In the lab, Gd2O3 (Ia-3) shows a volume of 15.80 Å³/atom (293 K, diffraction).
Task: estimate the LDA result for gadolinium oxide in Ia-3.
Answer: average volume per atom 15.0 Å^3/atom

Task: estimate the revTPSS result for Na3Si17 in Fd-3m.
Answer: average volume per atom 19.8 Å^3/atom

When CsBa2SnS4Cl (P21/c) is measured, the volume is 30.44 Å³/atom (153 K, diffraction).
Q: What does r2SCAN give for CsBa2SnS4Cl in P21/c?
A: The average volume per atom is 31.7 Å^3/atom.

In the lab, TlPbI3 (Cmcm) shows a band gap of 2.25 eV (single crystal).
Task: estimate the PBE0 result for thallium lead iodide in Cmcm.
Answer: calculated min. direct gap 3.53 eV

As measured, Co2VGa (Fm-3m) has a volume of 12.08 Å³/atom (diffraction).
Task: estimate the HSEsol result for Co2VGa in Fm-3m.
Answer: average volume per atom 11.5 Å^3/atom

Task: estimate the rev-vdW-DF2 result for Cs2AgBiCl6 double perovskite in Fm-3m.
Answer: enthalpy of formation -1.51 eV/atom

Task: estimate the PET-OMATPES (a learned potential that was trained on r²SCAN), at its own relaxed structure and not DFT's result for YFe3 in R-3m.
Answer: average volume per atom 15.7 Å^3/atom

Experimentally, AgInTe2 (I-42d) has a refractive index of 3.4 (chalcopyrite).
Q: What does r²SCAN with spin-orbit coupling give for chalcopyrite silver indium telluride (based on the r²SCAN-rVV10 crystal structure) (remark: by independent particles and with the shift to HSE06's gap, at long wavelengths)?
A: The index of refraction (n) is 3.04 and the n_max − n_min is 0.00508.

Measurements on KV2O4(IO3)3 (Ima2) find a volume of 15.30 Å³/atom (293 K, diffraction).
Q: What does revTPSS give for KV2O4(IO3)3 in Ima2?
A: The average volume per atom is 15.1 Å^3/atom.

Q: What does r²SCAN+D4 give for perovskite gadolinium scandate?
A: The calculated energy band gap is 4.64 eV.

Experimentally, GaAs (F-43m) has a formation enthalpy of -74 kJ/mol (zincblende).
Task: estimate the PBE0 result for zinc-blende gallium arsenide in F-43m.
Answer: enthalpy of formation -0.46 eV/atom

As measured, Ti3AlC2 (P63/mmc) has a longitudinal speed of sound of 8880 m/s (312 MAX phase), a transverse speed of sound of 5440 m/s, or 5.44 km/s (312 MAX phase) and a Debye temperature of 765 K (312 MAX phase, calorimetric).
Q: What does r²SCAN+D4 give for α-titanium aluminum carbide 312?
A: The compressional wave velocity vp is 9.15 km/s, the transverse acoustic velocity is 5.73 km/s and the Debye temperature TD is 808 K.

In experiments on GaTe (C2/m), the volume is 29.94 Å³/atom (diffraction).
Q: What does MACE-MPA-0 (a learned potential that was trained on PBE), at its own relaxed structure and not DFT's give for monoclinic GaTe in C2/m?
A: The average volume per atom is 32.6 Å^3/atom.

Experimentally, YVO4 (I41/amd) has a refractive index of 1.98 (zircon type, at 589 nm, synthetic) and a size of the birefringence of 0.2268 (single crystal, at 589 nm, positive uniaxial).
Q: What does PBE+U give for zircon-type yttrium orthovanadate (remark: of the electrons alone, at long wavelengths)?
A: The index of refraction (n) is 2.05 and the n_max − n_min is 0.209.

When MgCu2 (Fd-3m) is measured, the volume is 14.42 Å³/atom (diffraction).
Task: estimate the LDA result for MgCu2 in Fd-3m.
Answer: average volume per atom 13.3 Å^3/atom

Experiment gives Nb3Sn (Pm-3n) a volume of 18.49 Å³/atom (diffraction).
Task: estimate the PBEsol, at 300 K with vibrations, on the crystal relaxed again in that result for A15 niobium-tin.
Answer: average volume per atom 18.3 Å^3/atom

Q: What does vdW-DF-cx give for ZnSc2S4 thiospinel?
A: The enthalpy of formation is -1.68 eV/atom.

In experiments on DyFeO3 (Pnma), the static permittivity is 24.2 (along b, 2 K, LCR meter at 27 kHz).
Task: estimate the revPBE result for DyFeO3 in Pnma.
Answer: total (electronic + ionic) dielectric constant 53.8

Task: estimate the PBE+D3 result for barium chromate(V) in R-3m.
Answer: site-resolved spin magnetic moment of Cr 0.72 Bohr magnetons

In experiments on YPtSb (F-43m), the band gap is 0.16 eV (high-temperature resistivity).
Task: estimate the HSEsol result for half-Heusler yttrium platinum antimonide.
Answer: calculated min. direct gap 1.04 eV

Task: estimate the r2SCAN result for MoPt2-type VPt2.
Answer: cohesive energy 5.94 eV/atom

In experiments on Ni2TiSn (Fm-3m), the formation enthalpy is -187 kJ/mol, or -0.485 eV/atom (298 K, direct reaction calorimetry).
Task: estimate the LDA result for Ni2TiSn in Fm-3m.
Answer: enthalpy of formation -0.49 eV/atom

In the lab, MnNiSb (F-43m) shows a = 5.913 Å (diffraction).
Task: estimate the revPBE+D3 result for half-Heusler MnNiSb in F-43m (remark: D3 may have made this false).
Answer: cell parameter a 5.819 Å

Experimentally, NdFeO3 (Pnma) has a = 5.584, b = 7.764, c = 5.453 Å (powder XRD, on the paper's own axes).
Q: What does r2SCAN give for orthorhombic neodymium orthoferrite?
A: The cell parameter a is 5.610 Å, the b-axis length is 7.761 Å and the lattice constant c is 5.443 Å.